{"compound": "YAlO3", "space_group": "R-3c", "system": "-2% biaxial strain in the (0001) plane", "method": "PBE", "average volume per atom [Å³/atom]": 10.0, "measured": "unstrained YAlO3 (P63/mmc): volume = 12.34 Å³/atom (diffraction)"}
{"compound": "Cd5SeTe4", "space_group": "R3m, No. 160", "method": "r2SCAN+rVV10", "remark": "doubtful: it includes the strain energy of another functional's geometry", "formation enthalpy [eV/atom]": -0.54}
{"compound": "Nb-W-Al compound NbWAl6", "space_group": "P4/mmm, No. 123", "system": "at p = 16 GPa", "method": "r2SCAN+SOC", "density of states within about 0.2 eV of the Fermi energy [states/eV per atom]": 0.351}
{"compound": "PbSnO2 (lead tin oxide)", "space_group": "R3m, No. 160", "system": "under biaxial strain of -1.5% in the (0001) plane", "method": "PBE", "average volume per atom [Å³/atom]": 18.7}
{"compound": "Cd4Sb6ICl", "space_group": "C2, No. 5", "method": "r2SCAN", "m_h* (harmonic average over directions) [m₀]": 0.572}
{"compound": "MoCSi", "space_group": "I4mm", "method": "PET-MAD-S 1.6 (machine-learned potential)", "formation enthalpy [eV/atom]": 0.34}
{"compound": "Al3P2As", "space_group": "P3m1", "method": "PET-OMAD-S (machine-learned potential)", "compression modulus [GPa]": 78}
{"compound": "ZrTiSi4 (zirconium titanium silicide)", "space_group": "Amm2, No. 38", "system": "+1% strain along the [010] axis, no transverse cell relaxation", "method": "PBEsol", "Fermi-level density of states [states/eV per atom]": 0.203, "energy relative to the unstrained structure [meV per atom]": 1.230, "axial stress under uniaxial loading (tensile positive) [GPa]": 2.549}
{"compound": "YSc4GaN6 (yttrium scandium gallium nitride)", "space_group": "P4mm, No. 99", "method": "PBE0", "calculated smallest valence-to-conduction band gap at the same k-point [eV]": 1.703}
{"compound": "MgIn", "space_group": "P4/mmm", "system": "-2% biaxial strain in the (110) plane", "method": "PW91", "density of states within about 0.2 eV of the Fermi energy [states/eV per atom]": 0.405, "average Fermi velocity [10⁵ m/s]": 12.62}
{"compound": "WCrN (tungsten chromium nitride)", "space_group": "P4/nmm, No. 129", "method": "RPBE", "density of states within about 0.2 eV of the Fermi energy [states/eV per atom]": 0.516}
{"compound": "Ca-Zr-Mn-Co compound CaZrMn2Co2", "space_group": "Imm2, No. 44", "system": "under biaxial strain of +1% in the (001) plane", "method": "PBEsol", "unit cell dimension a [Å]": 5.029, "lattice constant b [Å]": 5.109, "c-axis lattice parameter [Å]": 6.766, "mass density [g cm⁻³]": 6.858, "mean nearest-neighbour distance [Å]": 2.568, "shortest Zr–neighbor distance in the first coordination shell [Å]": 2.791}